Crystal, Symmetry, Case, lab value, Method, Remark, Result
Mg6S5Se (010), #12, film thickness 16.6 Å, -, DFT-LDA, -, valence band maximum below the vacuum level 5.33 eV
Ga3Pb3Ge2SbO14, #150, -, -, HSE, -, calculated max. energy gap near EF 3.873 eV; calculated ε(lowest unoccupied) − ε(highest occupied) 3.873 eV
Sn3Si4C3, P1, "neutral C vacancy (site 3 of 3), 30-atom cell", -, DFT-LDA, -, electronic density of states near the Fermi level (within about 0.4 eV) 0.200 states/eV per atom
ordered BaSe0.5Te0.5 (100), #59, film thickness 11.9 Å, -, GGA-PBEsol, -, surface energy per unit area 0.62 J m-2
Ga2Zn2Y (100), #129, film thickness 6.1 Å, -, HSE12s, "doubtful: the cells may differ in a second way, such as a distortion that only some of them made, so their differences needn't come from the stated change", workfunction 3.83 eV
LaYBi, I4/mmm, "(100) surface, 8.9 Å film", -, vdW-DF-cx, doubtful: it includes the strain energy of another functional's geometry, surface energy per unit area 1.16 J m-2
Fe2ThGe2, #139, "V(Th) (q = 0) defect, 25-atom simulation cell, with respect to the elemental phases", -, GGA-PBEsol, -, E_form 5.04 eV
Zn2BaSi2, #139, -, -, r²SCAN, -, electronic density of states near the Fermi level (within about 0.4 eV) 0.168 states/eV per atom
ordered GaP0.375As0.625, #160, "P(Ga) (q = 0) defect (site 5 of 8), 48-atom supercell", -, r2SCAN+D3(BJ), -, calculated max. energy gap near EF 0.399 eV; calculated ε(lowest unoccupied) − ε(highest occupied) 0.399 eV
IrZr3, #5, "Cu(Ir) defect, substitution level 1/8", -, r²SCAN, -, electronic density of states near the Fermi level (within about 0.4 eV) 1.083 states/eV per atom
Cr3V2, #139, "Zr(V) defect, substitution level 1/10", -, rMS-RPBEl, -, electronic density of states near the Fermi level (within about 0.4 eV) 0.860 states/eV per atom
c-hafnium(IV) nitride, -, -, a = 6.702 Å (powder), GGA-PBEsol, -, a-axis lattice constant 6.651 Å
Sc6As3SeS2, C2/m, -, -, MGGAC, -, electronic density of states near the Fermi level (within about 0.4 eV) 0.376 states/eV per atom
FrPbBi, Imm2, -, -, HSE, -, calculated direct band gap 1.179 eV
Zn2Cd4S3Te3, #1, "Bi(Cd) defect (site 3 of 4), substitution level 1/8", -, GGA-PBEsol, -, a-axis lattice constant 4.289 Å; unit-cell edge length b 7.510 Å; cell length c 11.07 Å; mean distance between the dopant and its 4 nearest neighbours 2.825 Å; ΔV_atom/V_atom 1.834 %
Ba3Hf2MoO9, P-3m1, "neutral Ba vacancy (site 2 of 2), 30-atom cell, from the pure elements", -, GGA-PBEsol, doubtful, E_form 4.00 eV
pyrite-type GeN2 (110), -, film thickness 8.3 Å, -, r²SCAN, -, ⟨dNN⟩ 1.582 Å; z_max − z_min of the slab's atomic positions 7.955 Å; minimum distance between any two atoms 1.248 Å
ZnIr2Sn2, P-3m1, -, -, r2SCAN+rVV10, -, electronic density of states near the Fermi level (within about 0.2 eV) 0.351 states/eV per atom
InAl3P2As2, R3m, "(11-20) surface, 6.0 Å film", -, r²SCAN, -, surface energy per unit area 0.89 J m-2
SnAg7, #225, "Ag(i) (q = 0) defect, 32-atom supercell", -, GGA-PBEsol, doubtful, electronic density of states near the Fermi level (within about 0.4 eV) 0.298 states/eV per atom
Bi2AgPt, #164, -, -, PET-MAD-S 1.6 (machine-learned potential), -, atomic volume 24.6 A^3/atom
ordered Ga0.875Al0.125Sb, #38, "Ge(Ga) defect (site 3 of 4), substitution level 1/14", -, HSE, doubtful: it includes the strain energy of another functional's geometry, substitution energy 1.43 eV
NiRu4V3 (100), #139, film thickness 4.2 Å, -, SevenNet-l3i5 (machine-learned potential), -, surface energy per unit area 1.79 J m-2
Sn3GaRh4La2, #21, "As(Sn) defect (4-fold site), substitution level 1/9", -, r²SCAN, -, substitution energy -0.95 eV
Mg2Sr2Sb3, #2, -, -, GGA-PBEsol, -, calculated max. energy gap near EF 0.302 eV; calculated ε(lowest unoccupied) − ε(highest occupied) 0.302 eV
BiNi2S, #51, "sheet, number of layers: 2", -, rev-vdW-DF2, -, cleavage energy 0.47 J m-2
InSiS3, #162, -, -, r2SCAN+D3(BJ), -, atomic volume 21.7 A^3/atom
InGaAl3Sb5, Cm, -, -, r²SCAN, -, atomic volume 30.5 A^3/atom
FeMoTa2, #225, -, -, GGA-PBEsol, -, formation energy -0.19 eV per atom
Pt3ZrSe5Te3, #156, "Br(Se) defect (site 5 of 5), substitution level 1/15", -, HSE, doubtful: it includes the strain energy of another functional's geometry, substitution energy 0.13 eV
α-quartz GeO2, P3121, "(10-11) surface, 6.9 Å film", -, GGA-PBEsol, -, surface energy per unit area 1.19 J m-2
ZnPt2Ni2Sc, #44, -, -, r²SCAN, -, electronic density of states near the Fermi level (within about 0.4 eV) 0.586 states/eV per atom